Calculated properties

We ran r2SCAN+rVV10 on Lu3InSe6 (R-3) and found that its volume per atom is 26.4 A^3/atom.
We ran r2SCAN+rVV10 on MgCaRb2Cl6 (I4/m) and found that its calculated Eg is 6.05 eV.
When ordered Rb0.5K0.5BiO3 (R-3) is calculated with DFT-r2SCAN, the volume per atom is 17.7 A^3/atom.
When GaN: GaN with 1 C and 1 O added, and 1 N removed, in charge state +2, structure 1ec238 is calculated with PBEsol, the E − E_start is -1.23 eV.
When HfH2P2O6 (P-3) is calculated with r2SCAN+rVV10, the ρ_calc is 4.19 g/cm3, the formation energy ΔEcp relative to the most competing phases is -20 meV/atom and the E_coh is 5.59 eV per atom.
When Sn2Au7Ba2Cs2 (R-3m) is calculated with DFT-PBE, the magnetic moment per atom is 0.00 μB per atom.
When LiSbF6 (R-3) is calculated with DFT-r2SCAN, the volume per atom is 12.7 A^3/atom.
When PbScBa (I4/mmm) is calculated with r2SCAN+rVV10, the ρ_calc is 6.23 g/cm3, the formation energy ΔEcp relative to the most competing phases is 35 meV/atom and the E_coh is 3.79 eV per atom.
We ran the study of a defect (r2SCAN+rVV10, against HSE06's band edges) on N on O's site in K2HgO2 (I4/mmm) and found that its mid-gap defect formation energy in the most favourable chemical-potential limit is 3.10 eV.
We ran the study of doping limits (r2SCAN+rVV10, against HSE06's band edges) on Ca3Mg5Cu2P6 (P3m1) and found that its p-type doping limit above the VBM is -0.73 eV and its n-type doping limit below the CBM is 0.88 eV.
When SiC: 4H-SiC with 3 C, 1 P and 1 H added, and 1 Si removed, in charge state +1, structure 0d585f is calculated with DFT-r2SCAN, the E − E_start is -0.86 eV.
When Rh2UB2C (I4/mmm) is calculated with DFT-r2SCAN, the formation energy is -0.56 eV per atom.
We ran r2SCAN+rVV10 on Hf2AsTe2 (R3m) and found that its magnetic moment per atom is 0.00 μB per atom.
When Mo3Nb2Si2N8 (P-6m2) (without spin polarization) is calculated with DFT-r2SCAN, the formation energy is -0.92 eV per atom.
We ran r2SCAN+U, scaled to measurement on MgCs3Cl5 (I4/mcm) and found that its photoluminescence (PL) emission energy of divalent manganese from r2SCAN with a Hubbard U correction is 2.31 eV.
We ran DFT-PBE on a Pb3Y(111) slab (Pm-3m) and found that its electron work function is 3.74 eV.
We ran DFT-r2SCAN on the (001) surface of ReRh (Pmma) and found that its surface formation energy is 2.81 J/m^2.
We ran band alignment (HSE06, as a correction to r2SCAN+rVV10) on an ilmenite SnMgO3(0001) slab (against: InP) and found that its ΔEc relative to InP (HSE06) is 1.82 eV, its HSE06 valence band offset (hole barrier) from InP is 1.33 eV and its minimum band offset relative to InP (HSE06) is 1.33 eV.
We ran DFT-r2SCAN on a BeNiLa4(015) slab (Amm2) and found that its surface formation energy is 0.80 J/m^2.
When Th2AuN2 (I4/mmm) is calculated with DFT-r2SCAN, the formation energy is -1.59 eV per atom.
We ran DFT-r2SCAN on HfPd3 (Pm-3m) and found that its formation energy is -0.86 eV per atom. When HfPd3 (P63/mmc) is measured, the formation enthalpy is -354 kJ/mol.
When ReP2 (Pnnm) is calculated with DFT-r2SCAN, the magnetic moment per atom is 0.00 μB per atom.
We ran HSE (25% exact exchange in Si, 33% in Ge) defect energies with mass action on Ga-doped Ge (10^19.84 cm⁻³) grown at 880 °C and found that its base-10 logarithm of the hole concentration per cm³ is 19.84 and its dopant supersaturation is -0.581 eV.
We ran DFT-r2SCAN on the Si(001) surface with 1 As, 2 Cl and 2 H atoms added (configuration 774663) and found that its E − E_start is -0.96 eV.